DFT results

With B1WC, we obtain for SnSi9 (space group No. 82) (in the GeSi9 lattice) a theoretical E_gap of 1.19 eV.
Calculations on MgCaBaTe3 (space group No. 63) ((100) in-plane biaxial strain of -1.5%) with r²SCAN yield a cell volume per atom of 34.3 Å^3/atom.
Calculations on PtSnHfSe6 (space group No. 8) with rVV10 yield a me* of 1.93 m_e.
Calculations on Be2MgF6 (space group No. 162) with PBEsol yield a theoretical E_gap of 8.29 eV.
Calculations on Mo3Nb5 (space group No. 123) with PBEsol yield an elastic constant C33 of 354.9 GPa, an elastic constant C44 of 48.52 GPa, a Poisson's ratio from the Hill-averaged bulk and shear moduli of 0.356, a longitudinal wave speed cL in a polycrystal of 5.731 km s⁻¹, a polycrystalline transverse sound velocity of 2.713 km s⁻¹ and a θD from elastic constants of 356.4 K.
With PBEsol, we obtain for MgCaTe2 (space group No. 166) an ε(0) of 15.9.
With HSE06, we obtain for TaAs (space group No. 160) a theoretical E_gap of 0.00 eV.
Calculations on LaLiTe2 (space group No. 156) (in the LiYTe2 lattice) with r²SCAN yield a theoretical E_gap of 1.60 eV.
With vdW-DF-cx, we obtain for chalcopyrite CuInS2 (space group I-42d) (-3% biaxial strain in the (001) plane) a total energy per atom referenced to zero strain of 8.767 meV per atom and an average in-plane stress (σxx + σyy)/2 (tensile > 0) of -2.229 GPa.
With r2SCAN+D3(BJ), we obtain for Sn3S4Se2 (space group No. 156) a directionally averaged hole effective mass (harmonic mean) of 0.628 m_e.
Calculations on bronze-phase TiO2 with r²SCAN yield a cell volume per atom of 11.9 Å^3/atom. In experiments on TiO2 (P42/mnm), the volume is 10.38 Å³/atom (diffraction).
With SCAN+rVV10, we obtain for Al2Sc2AsS3 (space group No. 44) an electronic DOS in a window of about ±0.4 eV centered on the Fermi energy of 0.496 states/eV per atom and a mixing energy relative to Sc4AsS3 and Al4AsS3 in the I4/mmm structure of 95.51 meV per atom.
Calculations on AlCu2Pt (space group No. 216) with LDA yield a cell volume per atom of 12.6 Å^3/atom.
Calculations on GaIn2Y2N5 (space group No. 166) with r²SCAN yield a heat of formation of -0.74 eV per atom.
With PBEsol, we obtain for Nb2V (space group No. 139) (in the VMo2 lattice) a lowest zone-center optical phonon frequency (negative if imaginary) of 195.8 cm⁻¹.
With MACE-MPA-0 (machine-learned potential), we obtain for NaLiTe (space group P4/nmm) a lowest zone-center optical phonon frequency (negative if imaginary) of 66.73 cm⁻¹.
With r²SCAN, we obtain for Sc2CSb (space group P63/mmc) (on the lattice of Ti2CSb) an electronic DOS in a window of about ±0.2 eV centered on the Fermi energy of 0.237 states/eV per atom.
Calculations on VZn3 (space group Pm-3m) with r²SCAN yield an electron-phonon coupling parameter of 0.150 and an electron mean free path λ (300 K) of 12.25 nm.
With r²SCAN, we obtain for Y4CdSe7 (space group No. 8) a directionally averaged hole effective mass (harmonic mean) of 0.538 m_e, a Hill-averaged shear modulus GH of 30.07 GPa, a VRH-averaged elastic modulus E of 78.45 GPa, a Poisson's ratio from the Hill-averaged bulk and shear moduli of 0.305 and a longitudinal wave speed cL in a polycrystal of 4.412 km s⁻¹.
Calculations on PbGeP2 (space group No. 122) with PBEsol (remark: doubtful: the cell is unstable against strain in DFT) yield an elastic constant C11 of 120.3 GPa, an elastic constant C12 of 64.49 GPa, an elastic constant C13 of 38.67 GPa, an elastic constant C33 of 43.26 GPa and an elastic constant C44 of 17.09 GPa.
With PBEsol, we obtain for Ga3AsSb2 (space group No. 156) (remark: without LO-TO splitting) a highest-frequency Γ mode without LO–TO splitting of 247 cm⁻¹.
Calculations on Ni4ZrHfB4 (space group No. 65) (strained +2.4% in shear between [001] and [010]) with LDA yield an electronic DOS in a window of about ±0.2 eV centered on the Fermi energy of 0.548 states/eV per atom.
With PBEsol, we obtain for K2SrSnS4 (space group I-42m) (-3% biaxial strain in the (001) plane) a cell volume per atom of 24.7 Å^3/atom.
Calculations on TiCu2Ag2Te4 (space group No. 121) ((001) in-plane biaxial strain of +1.5%) with HSE06 yield a theoretical direct gap Eg,dir of 1.794 eV, a total energy per atom referenced to zero strain of 2.063 meV per atom and an average in-plane stress (σxx + σyy)/2 (tensile > 0) of 0.796 GPa.
Calculations on Zr2S (space group No. 194) (uniaxial [0001] strain of +1.5%) with GFN1-xTB (tight binding) yield a cell volume per atom of 24.9 Å^3/atom.
Calculations on ZnHg2Mg2S5 (space group No. 160) ((11-20) in-plane biaxial strain of -0.75%) with PBEsol+U yield a theoretical E_gap of 0.50 eV.
With PBEsol, we obtain for GaIn4Sb5 (space group No. 44) ((001) in-plane biaxial strain of +1.2%) a lowest zone-center optical phonon frequency (negative if imaginary) of 35.88 cm⁻¹.
With PBEsol, we obtain for Lu2O3 (space group No. 12) an ε(0) of 33.6. In the lab, Lu2O3 (Ia-3) shows a static permittivity of 12.9 (polycrystal, 298 K).
Calculations on MoTaV6 (space group No. 123) with PET-OMAD-S (machine-learned potential) yield a cell volume per atom of 13.8 Å^3/atom.
Calculations on Cd2SnS2Se (space group P3m1) (on the lattice of Pb2SnS2Se) with PBEsol (remark: doubtful: a control may not isolate what it is meant to, or may not be quite as described; without LO-TO splitting) yield a highest-frequency Γ mode without LO–TO splitting of 218 cm⁻¹.
Calculations on BeMg2Zn2Te5 (space group R3m) with PBEsol yield a heat of formation of -0.52 eV per atom.
With r2SCAN+SOC, we obtain for Ni2CoFe (space group No. 123) ((001) in-plane biaxial strain of -1%) a total magnetic moment per atom of 1.47 Bohr magnetons per atom.